Computed values

Formula	Space group	System	Theory	Remark	Result	experimental value
monoclinic Hf₂IrPdSi₂	P2₁/c	2:2 superlattice	LDA	-	electronic DOS in a window of about ±0.4 eV centered on the Fermi energy 0.462 states/eV per atom	-
cubic NbFeCo₄	F-43m	-	mBEEF	-	electronic DOS in a window of about ±0.4 eV centered on the Fermi energy 0.913 states/eV per atom; spin polarization near the Fermi level -49.68 %; highest spin magnetic moment among all atomic sites 2.895 Bohr magnetons	-
tetragonal Ti₂Co₄IrPt	P4/mmm	1:1 superlattice	PBEsol	-	electronic DOS in a window of about ±0.4 eV centered on the Fermi energy 1.068 states/eV per atom	-
D03 Fe₃Ga	-	-	TASK	-	electronic DOS in a window of about ±0.4 eV centered on the Fermi energy 0.670 states/eV per atom; spin polarization near the Fermi level -57.87 %; highest spin magnetic moment among all atomic sites 2.677 Bohr magnetons	ordered moment = 1.7 μB (for Fe)
trigonal TiCrMo₂C₂N₂	P-3m1	2:2 superlattice	r2SCAN-L	-	electronic DOS in a window of about ±0.4 eV centered on the Fermi energy 0.392 states/eV per atom; spin polarization near the Fermi level -4.90 %; highest spin magnetic moment among all atomic sites 0.548 Bohr magnetons	-
orthorhombic HgSnSe	Cmme	-	AM05	-	electronic DOS in a window of about ±0.4 eV centered on the Fermi energy 0.163 states/eV per atom	-
tetragonal MnFeAl₄	P4/mmm	-	BEEF-vdW	-	electronic DOS in a window of about ±0.4 eV centered on the Fermi energy 0.488 states/eV per atom; spin polarization near the Fermi level -47.85 %; highest spin magnetic moment among all atomic sites 1.133 Bohr magnetons	-
V2CoNiSi2	P-6m2	1 + 1 superlattice	LDA	-	electronic DOS in a window of about ±0.4 eV centered on the Fermi energy 1.009 states/eV per atom	-
monoclinic TaTiNbMo₃	P2/m	1:1 superlattice	WC	-	electronic DOS in a window of about ±0.4 eV centered on the Fermi energy 0.979 states/eV per atom	-
BaLi2Ga	R-3m	-	r2SCAN	-	electronic DOS in a window of about ±0.4 eV centered on the Fermi energy 0.666 states/eV per atom	-
orthorhombic NbPt₂	Immm	-	BLYP	-	electronic DOS in a window of about ±0.4 eV centered on the Fermi energy 0.644 states/eV per atom	-
orthorhombic VMoNi₄	Pmmn	2:2 superlattice	r2SCAN	-	electronic DOS in a window of about ±0.4 eV centered on the Fermi energy 0.741 states/eV per atom; G_VRH 101.3 GPa; Young's modulus (Voigt–Reuss–Hill average) 267.1 GPa; Hill-averaged Poisson ratio 0.319; speed of sound (longitudinal, polycrystalline) 6.452 km/s; v_t (polycrystal) 3.329 km/s	-
monoclinic Ti₂W₄MnCo	P2₁/m	2:2 superlattice	r2SCAN	-	electronic DOS in a window of about ±0.4 eV centered on the Fermi energy 0.593 states/eV per atom; spin polarization near the Fermi level 13.90 %; highest spin magnetic moment among all atomic sites 1.492 Bohr magnetons	-
orthorhombic BaAg₂ZnSi	Imm2	-	r2SCAN	-	electronic DOS in a window of about ±0.4 eV centered on the Fermi energy 0.320 states/eV per atom	-
trigonal ReWTe₄	P-3m1	2:2 superlattice	rev-vdW-DF2	-	electronic DOS in a window of about ±0.4 eV centered on the Fermi energy 0.497 states/eV per atom; spin polarization near the Fermi level 13.37 %; highest spin magnetic moment among all atomic sites 0.610 Bohr magnetons	-
ZrTiMn2Co2	Imm2	1 + 1 superlattice	LDA (VWN)	-	electronic DOS in a window of about ±0.4 eV centered on the Fermi energy 1.305 states/eV per atom; spin polarization near the Fermi level -2.62 %; highest spin magnetic moment among all atomic sites 0.423 Bohr magnetons	-
orthorhombic MnFeCo₂Ge₂	Pmc2₁	1:1 superlattice	PBEsol	-	electronic DOS in a window of about ±0.4 eV centered on the Fermi energy 0.828 states/eV per atom; spin polarization near the Fermi level -39.00 %; highest spin magnetic moment among all atomic sites 2.951 Bohr magnetons	-
LaCoInGaBi	Pmmm	1 + 1 superlattice	LDA	-	electronic DOS in a window of about ±0.4 eV centered on the Fermi energy 0.583 states/eV per atom	-
tetragonal MnCuCo₄Sn₂	P4/mmm	2:2 superlattice	BLYP	-	electronic DOS in a window of about ±0.4 eV centered on the Fermi energy 0.972 states/eV per atom; spin polarization near the Fermi level -19.21 %; highest spin magnetic moment among all atomic sites 3.081 Bohr magnetons	-
tetragonal TaIr	P4/mmm	-	HSE06	-	electronic DOS in a window of about ±0.4 eV centered on the Fermi energy 0.589 states/eV per atom	-
orthorhombic BaEuZn₄Si₃Ge	Amm2	1:1 superlattice	PBEsol	doubtful	electronic DOS in a window of about ±0.4 eV centered on the Fermi energy 0.519 states/eV per atom	-
tetragonal SrMg₂Sn₂	I4/mmm	-	TASK	-	electronic DOS in a window of about ±0.4 eV centered on the Fermi energy 0.225 states/eV per atom	-
tetragonal Lu₆Al₂CO	P4/mmm	1:1 superlattice	vdW-DF-C09	-	electronic DOS in a window of about ±0.4 eV centered on the Fermi energy 0.456 states/eV per atom	-
tetragonal ScSe₂	P4/nmm	-	MS0	-	electronic DOS in a window of about ±0.4 eV centered on the Fermi energy 0.166 states/eV per atom	-